Simulation summary

Formula & Symmetry & Case & experimental value & Theory & Remark & Result \\
\hline
GeSi3 & R3m & - & - & PW91 & - & calculated direct band gap 1.139 eV \\
Hf2TiN3 & C2/m & Immm order & - & WC & - & calculated band-gap energy 0.00 eV \\
B2 CuZn & - & - & - & rVV10 & without LO-TO splitting & highest Γ-point phonon frequency 193 cm⁻¹ \\
beta-Sn & I41/amd & - & - & DFT (PBEsol) & - & min. optical phonon freq. at Γ (imag. as negative) 42.14 cm⁻¹ \\
In1 O6 V3 & R3 & FM & - & DFT (PBE) & - & formation energy -1.89 eV per atom \\
SrGa2Se4 (strontium selenogallate) & Cccm & ε_biax = +1.2% in the (010) plane & - & MACE-MPA-0 (machine-learned potential) & - & strain-induced change in total energy 2.010 meV atom⁻¹; ⟨σ_∥⟩ (tension positive) 0.927 GPa \\
HfZrO4 (HZO) & Cmmm & under uniaxial strain of +2% in the [001] direction & - & HSE06@PBE & - & calculated band-gap energy 5.56 eV \\
Fe1 Pt1 Se2 & P-3m1 & - & - & MACE-MPA-0 (machine-learned potential) & - & cell volume per atom 17.5 Å³ per atom \\
Ba1 Ca1 Hf1 O6 Zr1 & Pm & under uniaxial strain of +3% in the [100] direction & - & DFT (PBEsol) & doubtful & directionally averaged hole effective mass (harmonic mean) 2.043 m_e \\
NbN & Fm-3m & - & - & DFT (r2SCAN) & - & density of electronic states g(E) within roughly 0.2 eV on either side of the Fermi level 0.502 states/eV per atom; ⟨v_F⟩ 8.245 10⁵ m/s \\
Cd1 N1 Sb1 Si1 & P3m1 & under uniaxial strain of +1.5% in the [1-100] direction & - & DFT (PBE) & - & lattice constant a 3.952 Å; unit cell dimension c 6.552 Å; mass per unit volume 5.228 g/cm^3; mean nearest-neighbor separation 2.095 Å; minimum first-shell distance around Si 1.711 Å; maximum first-shell Si–neighbour separation r_max 1.711 Å \\
Ta2O5 (tantala) & Pmmn & ε_biax = -0.5% in the (001) plane & unstrained Ta2O5 (Amm2): band gap 4.0 eV (powder, diffuse reflectance) & DFT (PBE) & - & calculated direct band gap 3.013 eV \\
As1 In3 N1 P1 & P3m1 & ε_biax = +4.5% in the (0001) plane & - & r2SCAN+D3(BJ) & - & density of electronic states g(E) within roughly 0.2 eV on either side of the Fermi level 0.068 states/eV per atom \\
Pd2AuAg & C2/m & - & - & PET-OMat-S (machine-learned potential) & - & formation energy -0.09 eV per atom \\
Cl3 K1 Na2 & Immm & under uniaxial strain of +1% in the [100] direction & - & DFT (PBEsol) & - & strain-induced change in total energy 0.088 meV atom⁻¹; uniaxial stress (tension positive) 0.291 GPa \\
zinc-blende boron nitride & - & at p = 6 GPa & BN (F-43m) at ambient pressure: volume 5.91 Å³/atom (diffraction) & revPBE & - & cell volume per atom 5.9 Å³ per atom \\
CoSb6Te2 & P-62m & on the lattice of CoAs6Te2 & - & DFT (PBEsol) & doubtful & electronic density of states at the Fermi level N(E_F) 0.734 states/eV per atom \\
Fe (iron) & I4/mmm & ε_biax = -3.6% in the (110) plane & - & MEAM (force field) & - & max. Γ phonon freq. (computed cell) 258.5 cm⁻¹; strain-induced change in total energy 7.629 meV atom⁻¹; ⟨σ_∥⟩ (tension positive) -4.183 GPa \\
O8 Si3 Sn1 & C2 & - & - & SevenNet-0 (machine-learned potential) & - & min. optical phonon freq. at Γ (imag. as negative) 67.19 cm⁻¹ \\
Ge1 N8 Si2 Sn1 Zn4 & P1 & under uniaxial strain of -2% in the [100] direction & - & DFT (PBE) & - & maximum first-shell Sn–neighbour separation r_max 2.067 Å; mean transverse normal strain 0.451 % \\
Cd2 Mg1 Se3 & P63mc & - & - & rSCAN & doubtful: it includes the strain energy of another functional's geometry & relative energy vs. the P3m1 ordering with 33% heteroatomic pairs 0.134 meV atom⁻¹ \\
TiSiO4 (titanium orthosilicate) & F-43m & in the HfSiO4 lattice & - & DFT (PBEsol) & - & min. optical phonon freq. at Γ (imag. as negative) 182.9 cm⁻¹; mean clamped-ion dielectric constant 2.690; static refractive index n(0) averaged over directions 1.640; signed birefringence (n_ε − n_ω) 0.000 \\
Ge1 S2 Si1 Zr2 & P-4m2 & - & - & DFT (PBEsol) & - & cell volume per atom 16.9 Å³ per atom \\
HfBiCl & - & sheet, +1% biaxial strain in its plane & - & DFT (PBE) & without LO-TO splitting & highest Γ-point phonon frequency 274 cm⁻¹ \\